## Cd₂Ir₃Zr₂ [R-3m], -1.2% uniaxial strain along [1-100]
r2SCAN+SOC results
calculated band gap: 0.00 eV

## VTaNbC3 [P4mm]
SOGGA results
density of states within about 0.4 eV of the Fermi level: 0.445 states/eV per atom

## AlBiS₃ [P2₁/m]
GGA-PBEsol results
volume: 23.0 Å³ per atom

## Au6Ag [P4/mmm]
EAM (force field) results
shear modulus (Hill average): 29.24 GPa
Young's modulus (Hill average): 82.34 GPa
elastic constant C11: 171.1 GPa
elastic constant C12: 145.5 GPa
elastic constant C13: 135.5 GPa
elastic constant C33: 169.1 GPa

## Si₂MoWO₁₀ [P-1]
GGA-PBEsol results
elastic Debye temperature: 470.2 K

## delafossite AlAgO₂ [R-3m]
GGA-PBEsol results
remark: doubtful: the k-mesh, or the interpolation on it, may be too coarse
thermal expansion coefficient along the c axis at 300 K: 3.550 10⁻⁶/K

## LaSrSi₄ [I-4m2]
r2SCAN+D3(BJ) results
remark: doubtful: it includes the strain energy of another functional's geometry
formation energy: -0.60 eV per atom

## GaLi₂ [Cmcm]
HSE results
calculated band gap: 0.00 eV

## Cs6AgAuO2 [P-6m2]
r2SCAN+D4 results
mean electronic relative permittivity: 4.574
long-wavelength refractive index (mean over directions): 2.139

## AlZrC₂ [P4/mmm]
SevenNet-0 (machine-learned potential) results
lowest optical phonon at the zone centre (negative if imaginary): 197.4 cm⁻¹

## Te₂SeSO₈ [Cm], +3% biaxial strain in the (010) plane
DD-r2SCANH results
calculated smallest direct gap: 5.434 eV

## MgAg2SnS4 [I-42m]
GGA-PBEsol results
remark: doubtful
lattice thermal conductivity across the c axis at 300 K: 1.273 W/(m K)
mean lattice thermal conductivity at 300 K with a single isotope of each element: 1.181 W/(m K)

## ScAg₂BO₄ [I-4], +2.4% shear strain between [100] and [001]
CAM-B3LYP results
calculated smallest direct gap: 6.134 eV

## AlGa₂In₂As₅ [I-4m2], -0.8% biaxial strain in the (001) plane
HSE results
remark: without LO-TO splitting
highest zone-center phonon: 375 cm⁻¹

## Ba₂NF [R-3m], +0.8% biaxial strain in the (0001) plane
vdW-DF2 results
energy relative to the unstrained cell: 0.748 meV/atom
mean in-plane stress, positive in tension: 0.734 GPa

## BeCd3S2Se2 [R3m]
PET-MAD-S 1.6 (machine-learned potential) results
remark: without LO-TO splitting
highest zone-center phonon: 376 cm⁻¹

## ZrHf₃O₈ [I-42m]
LDA results
remark: doubtful: it includes the strain energy of another functional's geometry
formation energy: -3.86 eV per atom

## Zn₂Cd₃SeSTe₃ [Cm]
PET-MAD-S 1.6 (machine-learned potential) results
volume: 28.9 Å³ per atom

## NiCo₃Mn₄ [P4/mmm]
HSE results
remark: doubtful: the cell isn't fully relaxed
calculated band gap: 0.00 eV

## Li₆PO₅I [F-43m]
SevenNet-l3i5 (machine-learned potential) results
formation energy: -2.09 eV per atom

## NbSrNO₂ [Ima2]
GW (G₀W₀@r2SCAN) results
calculated smallest direct gap: 2.997 eV
expt.: NbSrNO2 (alloy, I4/mcm): band gap = 1.9 eV (optical absorption edge)

## LaAuO₂ [R-3m]
MS2 results
calculated smallest direct gap: 2.683 eV

## Cu₂BaS₂ [I4₁/amd], -2% biaxial strain in the (001) plane
r²SCAN results
static dielectric constant: 12.3

## Zn₅Ni₄Pd [P4/mmm]
MACE-MPA-0 (machine-learned potential) results
remark: doubtful: it relaxed to a cell whose proportions differ from the given one's by over 8%; without LO-TO splitting
highest zone-center phonon: 211 cm⁻¹

## PtK₂F₆ [Fm-3m]
vdW-DF2 results
hole mass (harmonic mean over directions): 4.787 m_e
shear modulus (Hill average): 11.29 GPa
Young's modulus (Hill average): 29.88 GPa
elastic constant C11: 43.83 GPa
elastic constant C12: 20.51 GPa

## Mg3SSe2 [Immm]
PET-OMat-S (machine-learned potential) results
formation energy: -1.29 eV per atom

## δ-Ni₂Al₃, -3% uniaxial strain along [11-20]
MEAM (force field) results
lowest optical phonon at the zone centre (negative if imaginary): 201.8 cm⁻¹

## RhMo₂V₃ [P4/mmm]
r²SCAN results
volume: 14.1 Å³ per atom

## TaGaP [P4/nmm]
r²SCAN results
lowest optical phonon at the zone centre (negative if imaginary): 92.04 cm⁻¹

## PbSc₃ [Pm-3m]
GGA-PBEsol results
elastic constant C44: 34.56 GPa
Poisson's ratio (Hill average): 0.315
longitudinal speed of sound in a polycrystal: 4.023 km/s
transverse speed of sound in a polycrystal: 2.091 km/s
elastic Debye temperature: 246.2 K

## cubic Rb₂SiF₆ [Fm-3m]
r²SCAN results
remark: without LO-TO splitting
highest zone-center phonon: 733 cm⁻¹
expt.: highest zone-centre phonon = 732 cm⁻¹ (powder, infrared absorption in Nujol mull)

## CdSr₂S₃ [Immm]
GW (G₀W₀@r2SCAN) results
calculated smallest direct gap: 3.446 eV